1. 3R-AgAlO$_{2}$, -1.6% uniaxial strain along [1-100]: MACE-MPA-0 (machine-learned potential) mean atomic volume 11.4 Å³ per atom; vs measured: unstrained AgAlO2 (P63/mmc): volume 11.09 Å³/atom (diffraction)
2. orthorhombic Mn$_{4}$Fe$_{2}$InGa [#47]: PBEsol (remark: without LO-TO splitting) highest-frequency Γ mode without LO–TO splitting 315 cm-1
3. orthorhombic Sc$_{3}$HfCo$_{4}$ [#47], +1.5% biaxial strain in the (001) plane: PBEsol computed bandgap energy 0.00 eV
4. tetragonal Ir$_{2}$CoPt [#99], spins up-up-down-down: rVV10 computed bandgap energy 0.00 eV
5. orthorhombic ordered InTe$_{0.5}$Se$_{0.5}$ [#69], -0.75% biaxial strain in the (010) plane: GW (G0W0@HSE06) computed bandgap energy 0.54 eV
6. orthorhombic MgSnO$_{2}$ [#59]: PBEsol+D3 (remark: doubtful) harmonic mean of the directional hole effective masses 0.691 mₑ
7. trigonal Ag$_{3}$Sn$_{4}$ [#164]: PET-OMat-S (machine-learned potential) formation energy per atom 0.08 eV/atom
8. CsCl-type ThBi: r2SCAN+SOC stiffness matrix element C44 30.25 GPa, Poisson's ratio (Hill) 0.339, polycrystalline longitudinal sound velocity 3.086 km/s, S-wave velocity of the polycrystalline material 1.523 km/s, Debye temperature from elastic constants 163.0 K
9. trigonal Ta$_{3}$Ru$_{2}$CN$_{4}$ [#156]: WC formation energy per atom -0.58 eV/atom
10. tetragonal PbSrTi$_{2}$O$_{6}$ [#123], at 6 GPa: PBEsol mean atomic volume 11.6 Å³ per atom
11. BaSrScFeO6 [F-43m], on the lattice of BaSrScTiO6: AM05 maximum local spin moment 2.330 Bohr magnetons
12. triclinic Cs$_{2}$NaLi$_{2}$Br$_{5}$ [#1], +1.5% uniaxial strain along [100]: HSE12 (remark: doubtful: the cell's symmetry or starting geometry may have kept it from a lower structure) computed bandgap energy 5.75 eV
13. orthorhombic LaZn$_{2}$GeC [#63]: MVS electronic DOS in a window of about ±0.2 eV centered on the Fermi energy 0.430 states/eV per atom
14. Li2HAsS4 [P1]: GAM formation energy per atom -0.51 eV/atom
15. tetragonal Co$_{3}$Pt [#139]: PBEsol electronic DOS in a window of about ±0.2 eV centered on the Fermi energy 1.139 states/eV per atom, near-E$_{F}$ spin polarization -69.34 %, maximum local spin moment 1.742 Bohr magnetons, atomic orbital magnetic moment (most magnetic element) 0.070 Bohr magnetons
16. hexagonal SnTe$_{2}$ [#186], -1% biaxial strain in the (0001) plane: rev-vdW-DF2 (remark: doubtful: it relaxed to a cell whose proportions differ from the given one's by over 8%) mean atomic volume 31.1 Å³ per atom
17. cubic KCdF3 [Pm-3m]: MS-B86bl CBM effective mass 0.46 mₑ
18. NaCl [R3m]: r2SCAN lattice parameter a 4.407 Å, unit-cell edge length c 41.42 Å, density 1.672 g/cm3, average nearest-neighbor distance ⟨d$_{NN}$⟩ 2.661 Å, distance from chlorine to the closest atom in its first coordination shell 2.654 Å, largest Cl–ligand distance in the first coordination shell 2.681 Å; vs measured: NaCl (face-centred cubic, Fm-3m): density 2.16 g/cm³
19. tetragonal Sr$_{2}$Ti$_{2}$Sb$_{2}$OF$_{2}$ [#139], +2% biaxial strain in the (001) plane: r2SCAN out-of-plane strain ε$_{⊥}$ for the (001) orientation -2.131 %
20. rhombohedral Co$_{5}$In$_{2}$Ni [#160]: HSE06 electronic DOS in a window of about ±0.2 eV centered on the Fermi energy 0.241 states/eV per atom, near-E$_{F}$ spin polarization -20.54 %, maximum local spin moment 2.346 Bohr magnetons
21. Nb5Ir [C2/m]: PET-MAD-S 1.6 (machine-learned potential) mean atomic volume 17.4 Å³ per atom
22. tetragonal NaLi$_{2}$MoO$_{4}$ [#113]: PBEsol+DMFT largest local d moment surviving at long times in the paramagnet 0.613 Bohr magnetons, largest unscreened (instantaneous) d-shell local moment 1.683 Bohr magnetons, quasiparticle mass renormalization 1.649
23. monoclinic Mn$_{2}$PtNi$_{6}$ [#12]: AM05 (remark: doubtful: it includes the strain energy of another functional's geometry) formation energy per atom -0.04 eV/atom
24. trigonal NiIr$_{2}$Si$_{2}$ [#164]: optB88-vdW electronic DOS in a window of about ±0.2 eV centered on the Fermi energy 0.571 states/eV per atom
25. BaZrPbO5 [C2/c]: N12-SX computed minimum direct energy gap 2.725 eV, optical transition energy (median) 8.684 eV
26. Si2GeSn [Pmm2], +4.5% biaxial strain in the (001) plane, other dimensions held: PET-OMAD-S (machine-learned potential) strain energy per atom 40.63 meV/atom, mean in-plane normal stress in the tension-positive convention 5.506 GPa
27. trigonal W$_{2}$TiMoTe$_{8}$ [#156], -1.6% uniaxial strain along [1-100]: rev-vdW-DF2 electronic DOS in a window of about ±0.4 eV centered on the Fermi energy 0.343 states/eV per atom, strain energy per atom 1.666 meV/atom, σ$_{uniaxial}$ (tensile > 0) -1.326 GPa
28. rhombohedral ScHI$_{2}$ [#160]: rVV10+SOC computed minimum direct energy gap 2.030 eV
29. cubic Ir$_{4}$N [#221]: MACE-MPA-0 (machine-learned potential) formation energy per atom 0.72 eV/atom
30. Pb4Se3Te [P4mm]: LDA (remark: doubtful: it includes the strain energy of another functional's geometry) formation energy per atom -0.44 eV/atom
31. trigonal H$_{8}$TiN$_{2}$F$_{6}$ [#164]: DD-PBE0 computed minimum direct energy gap 10.04 eV
32. hexagonal Ni$_{3}$AuInBi [#187]: PET-OMat-S (machine-learned potential) lowest Γ-point phonon frequency excluding acoustic modes (imaginary reported as negative) -53.35 cm-1